First-principles data

ThWB4 (Cmmm, no. 65) / SevenNet-0 (machine-learned potential) / formation energy: -0.6 eV per atom
TiPtS4 (P3m1, no. 156) / MACE-MPA-0+D3(BJ) (machine-learned potential) / formation energy: -0.9 eV per atom
DyEu2In3Pb2 (Cmcm) / PBE+U / formation energy: -0.4 eV per atom
LaBiGa2O6 (P-3m1, no. 164) / SevenNet-0 (machine-learned potential) / formation energy: -2.1 eV per atom
orthorhombic perovskite cadmium metastannate / LDA (remark: doubtful: it includes the strain energy of another functional's geometry) / formation energy: -1.8 eV per atom
gallium nitride (GaN) (P63/mmc, no. 194) / PW91 / formation energy: 0.1 eV per atom [experimental value: GaN (P63mc): formation enthalpy = -100 kJ/mol]
Sr5Mn2InO10 (I4/mmm, no. 139) / PBE+U / formation energy: -2.6 eV per atom
sodium bismuth titanate (NaBiTi2O6) (P4mm, no. 99) / LDA (remark: doubtful: it includes the strain energy of another functional's geometry) / formation energy: -2.7 eV per atom